Calculated properties

- Sc₂PBi (space group P6₃/mmc, No. 194), at 0.5 GPa: vdW-DF3-opt1 mean atomic volume 21.7 Å³ per atom
- Ag₅Pd (space group P2/m, No. 10): EAM (force field) mean atomic volume 16.6 Å³ per atom
- Zn₆MgO₇ (space group R3m, No. 160): DFT-r2SCAN (remark: doubtful) c-axis component of the lattice thermal conductivity tensor at room temperature 26.86 W/m-K
- ZnCo₂Ge₂ (space group P-3m1, No. 164): DFT-HSE06 lowest Γ-point phonon frequency excluding acoustic modes (imaginary reported as negative) 140.5 cm^-1
- Al₇Ru (space group P4/mmm, No. 123): DFT-PBEsol (remark: without LO-TO splitting) highest optical phonon frequency at Γ 358 cm^-1
- AgTiB (space group Cmcm, No. 63): PET-OMAD-S (machine-learned potential) lowest Γ-point phonon frequency excluding acoustic modes (imaginary reported as negative) 145.4 cm^-1
- SrBaNa₂As₂ (space group P-4m2, No. 115): N12 incompressibility 28 GPa
- Zn₂SiO₄-II, at 9 GPa: DFT-HSE06 theoretical band gap Eg 5.04 eV; vs lab value: Zn2SiO4 (willemite, R-3) at ambient pressure: band gap 5.4 eV
- Zr2NbMo3 (space group R-3m): LAK formation enthalpy -0.11 eV per atom
- MgNaBO₃ (space group P-1, No. 2): SevenNet-0 (machine-learned potential) mean atomic volume 11.1 Å³ per atom; vs lab value: MgNaBO3 (C2/c): volume 10.02 Å³/atom (295 K, diffraction)
- Sn₄Ag₃ (space group R-3m, No. 166): DFT-HSE06 formation enthalpy 0.10 eV per atom
- CsBe4P3 (space group P4/mmm): DFT-r2SCAN lattice constant a 3.681 angstrom, c 10.11 angstrom, density ρ 3.172 g/cc, average nearest-neighbour interatomic distance 2.364 angstrom